Simulation summary

PET-OMat-S (machine-learned potential) gives SrPd4In (space group No. 216) (remark: without LO-TO splitting) a highest phonon wavenumber at q = 0 (without LO–TO splitting) of 241 1/cm.
PBEsol predicts that Mg2SrS3 (space group P-3m1) (remark: without LO-TO splitting) has a highest phonon wavenumber at q = 0 (without LO–TO splitting) of 352 1/cm.
r²SCAN gives V2TiSiC4 (space group No. 156) (under uniaxial strain of +2.25% in the [0001] direction, other dimensions fixed) (remark: without LO-TO splitting) a highest phonon wavenumber at q = 0 (without LO–TO splitting) of 714 1/cm.
r²SCAN gives Ba5In (space group No. 123) (+2.4% (100) biaxial strain) (remark: without LO-TO splitting) a highest phonon wavenumber at q = 0 (without LO–TO splitting) of 81 1/cm.
PET-OMAD-S (machine-learned potential) gives Ga3NP2 (space group No. 44) (remark: without LO-TO splitting) a highest phonon wavenumber at q = 0 (without LO–TO splitting) of 570 1/cm.
In the lab, unstrained CoSi (P213) shows a highest zone-centre phonon of 420 cm⁻¹ (single crystal, infrared reflectivity). PET-OMat-S (machine-learned potential) gives CsCl-type CoSi (space group Pm-3m) (-1.5% biaxial strain in the (001) plane) (remark: without LO-TO splitting) a highest phonon wavenumber at q = 0 (without LO–TO splitting) of 276 1/cm.
PET-OMat-S (machine-learned potential) predicts that FePt5 (space group No. 65) (remark: without LO-TO splitting) has a highest phonon wavenumber at q = 0 (without LO–TO splitting) of 191 1/cm.
PBEsol gives Zr2Ta2SiGe (space group Imma) (remark: without LO-TO splitting) a highest phonon wavenumber at q = 0 (without LO–TO splitting) of 349 1/cm.
MACE-MPA-0 (machine-learned potential) gives Ga4Al4P3As5 (space group No. 8) (remark: without LO-TO splitting) a highest phonon wavenumber at q = 0 (without LO–TO splitting) of 402 1/cm.
r²SCAN predicts that TiPdAu (space group No. 107) (remark: without LO-TO splitting) has a highest phonon wavenumber at q = 0 (without LO–TO splitting) of 214 1/cm.
PBEsol predicts that RbSc2F7 (space group Cmmm) (remark: without LO-TO splitting) has a highest phonon wavenumber at q = 0 (without LO–TO splitting) of 519 1/cm.
Measurements on SnO2 (rutile, P42/mnm) find a highest zone-centre phonon of 777 cm⁻¹ (single crystal, B2g mode). r²SCAN predicts that SnO2 (space group No. 12) (remark: without LO-TO splitting) has a highest phonon wavenumber at q = 0 (without LO–TO splitting) of 756 1/cm.
r²SCAN gives Mg5ZnS2Te4 (space group No. 156) (-1.2% (0001) biaxial strain) (remark: without LO-TO splitting) a highest phonon wavenumber at q = 0 (without LO–TO splitting) of 377 1/cm.
SevenNet-l3i5 (machine-learned potential) gives Ba2Sc2P2O (space group No. 139) (remark: without LO-TO splitting) a highest phonon wavenumber at q = 0 (without LO–TO splitting) of 425 1/cm.
rVV10 predicts that Ga3TeSe2 (space group No. 8) (+1% (001) biaxial strain) (remark: without LO-TO splitting) has a highest phonon wavenumber at q = 0 (without LO–TO splitting) of 276 1/cm.
As measured, unstrained CuInO2 (3-layer polytype, R-3m) has a highest zone-centre phonon of 678 cm⁻¹ (powder, Raman). HSE06 predicts that delafossite CuInO2 (space group R-3m) (+3.6% shear strain between [11-20] and [1-100]) (remark: without LO-TO splitting) has a highest phonon wavenumber at q = 0 (without LO–TO splitting) of 676 1/cm.
PBEsol gives Al2BP3 (space group No. 156) (remark: without LO-TO splitting) a highest phonon wavenumber at q = 0 (without LO–TO splitting) of 704 1/cm.
rev-vdW-DF2 gives hexagonal HfB2 (uniaxial strain ∥ [11-20]: -1.5%) (remark: without LO-TO splitting) a highest phonon wavenumber at q = 0 (without LO–TO splitting) of 849 1/cm.
r²SCAN predicts that Mn2InSn (space group No. 123) (remark: not the ground state; doubtful; without LO-TO splitting) has a highest phonon wavenumber at q = 0 (without LO–TO splitting) of 169 1/cm.
When VS2 (P-3m1) is measured, the highest zone-centre phonon is 390 cm⁻¹ (powder, 5 K, far-infrared absorption in a CsI pellet). r2SCAN+D3(BJ) gives VS2 (space group R3m) (remark: without LO-TO splitting) a highest phonon wavenumber at q = 0 (without LO–TO splitting) of 443 1/cm.
HSE06 gives BaSrCdMoO6 (space group No. 216) (remark: without LO-TO splitting) a highest phonon wavenumber at q = 0 (without LO–TO splitting) of 855 1/cm.
LDA gives BaYNO (space group No. 123) (remark: without LO-TO splitting) a highest phonon wavenumber at q = 0 (without LO–TO splitting) of 407 1/cm.
r²SCAN predicts that MgZn5CdTe7 (space group No. 8) (remark: without LO-TO splitting) has a highest phonon wavenumber at q = 0 (without LO–TO splitting) of 262 1/cm.
HSE06 predicts that MgTiAg4 (space group No. 65) (remark: without LO-TO splitting) has a highest phonon wavenumber at q = 0 (without LO–TO splitting) of 248 1/cm.
r²SCAN gives MnCoZn4 (space group P4/mmm) (-2% uniaxial strain along [100]) (remark: doubtful; without LO-TO splitting) a highest phonon wavenumber at q = 0 (without LO–TO splitting) of 241 1/cm.
HSE06 gives PbHg2ZnS4 (space group No. 121) (keeping the CdHg2ZnS4 lattice) (remark: without LO-TO splitting) a highest phonon wavenumber at q = 0 (without LO–TO splitting) of 334 1/cm.
r²SCAN predicts that Cs2MoOF5 (space group No. 107) (-3.6% (001) biaxial strain) (remark: without LO-TO splitting) has a highest phonon wavenumber at q = 0 (without LO–TO splitting) of 950 1/cm.
MACE-MPA-0 (machine-learned potential) predicts that RbSnAs (space group R3m) (remark: without LO-TO splitting) has a highest phonon wavenumber at q = 0 (without LO–TO splitting) of 180 1/cm.
HSE06 gives L12 FePd3 (+3% (110) biaxial strain) (remark: without LO-TO splitting) a highest phonon wavenumber at q = 0 (without LO–TO splitting) of 230 1/cm.
PBEsol+D3(BJ) predicts that ordered RbCl0.25Br0.75 (space group No. 221) (uniaxial strain ∥ [110]: +2.4%) (remark: without LO-TO splitting) has a highest phonon wavenumber at q = 0 (without LO–TO splitting) of 114 1/cm.
PBEsol predicts that TiMnRhGe (space group F-43m) (-1.6% biaxial strain in the (001) plane) (remark: without LO-TO splitting) has a highest phonon wavenumber at q = 0 (without LO–TO splitting) of 277 1/cm.
r²SCAN gives In2GaAl2N5 (space group No. 160) (under uniaxial strain of +2% in the [1-100] direction, other dimensions fixed) (remark: without LO-TO splitting) a highest phonon wavenumber at q = 0 (without LO–TO splitting) of 820 1/cm.